{"formula": "monoclinic LaVI5O16", "sg": "P21/c", "xc": "PBE+D3", "lattice constant a [Å]": 7.487, "lattice constant b [Å]": 18.158, "lattice constant c [Å]": 12.595, "cell angle β [degrees]": 124.31}
{"formula": "orthorhombic KClO4", "sg": "Pnma", "xc": "hybrid DFT (HSE06)", "lattice constant a [Å]": 8.938, "lattice constant b [Å]": 5.774, "lattice constant c [Å]": 7.367, "observed": "a = 8.82 Å (oP24, on the paper's own axes)"}
{"formula": "monoclinic TaPt3", "sg": "P21/m", "xc": "LAK", "lattice constant a [Å]": 4.948, "lattice constant b [Å]": 5.625, "lattice constant c [Å]": 9.425, "cell angle β [degrees]": 100.52}
{"formula": "orthorhombic EuGa2Se4", "sg": "Fddd", "xc": "DFT (PBEsol)", "lattice constant a [Å]": 12.706, "lattice constant b [Å]": 20.976, "lattice constant c [Å]": 21.193, "observed": "a = 12.736, b = 21.336, c = 21.579 Å (diffraction, on the paper's own axes)"}
{"formula": "half-Heusler YNiSb", "xc": "vdW-DF3-opt2", "lattice constant a [Å]": 6.317, "observed": "a = 6.312 Å (diffraction)"}
{"formula": "B2 TiRu", "sg": "Pm-3m", "xc": "DFT (r2SCAN)", "lattice constant a [Å]": 3.072, "observed": "a = 3.07 Å (B2)"}
{"formula": "BaIrO3", "sg": "Pm-3m", "xc": "PBE+D3", "lattice constant a [Å]": 4.033, "observed": "a = 4.101 Å (diffraction)"}
{"formula": "NaBH4", "sg": "P42/nmc", "xc": "BEEF-vdW", "lattice constant a [Å]": 4.388, "lattice constant c [Å]": 5.884, "observed": "a = 4.332 Å (low-temperature tetragonal, below 190 K, X-ray diffraction)"}